Simulation summary

compound, symmetry, functional, result, lab value
NdSeCl, Pnma, r2SCAN+rVV10, electron effective mass along b 0.94 mₑ; conduction-band effective mass along c 1.1 mₑ; electron mass parallel to the a-axis 1.4 mₑ, -
Pt5Hf, Cmmm, r2SCAN, electron occupation of the 5d subshell per hafnium atom 2.9; EF-referenced center of mass of the occupied Hf 5d partial DOS -3.96 eV; electron occupation of the 5d subshell per platinum atom 9.0; EF-referenced center of mass of the occupied Pt 5d partial DOS -3.51 eV, -
calcium hydroxide, C2/c, r2SCAN, shear modulus 30.3 GPa; elastic modulus 77.1 GPa; transverse contraction ratio 0.27; ρ 2.55 g/cm^3; bulk modulus 55.2 GPa; Ranganathan–Ostoja-Starzewski anisotropy index 0.33, "Ca(OH)2 (P-3m1): shear modulus = 20.9 GPa (single crystal, Brillouin scattering), bulk modulus = 32.2 GPa (single crystal, Brillouin scattering); Ca(OH)2 (P-3m1): Young's modulus = 38 GPa, density = 2.24 g/cm³ (293 K); Ca(OH)2 (portlandite, P-3m1): Poisson's ratio = 0.225 (polycrystal average from single-crystal elastic constants, Brillouin spectroscopy)"
AlV8Hf3, R3m, r2SCAN, spontaneous magnetization 0.051 T; spin polarisation P(EF) -7 %, -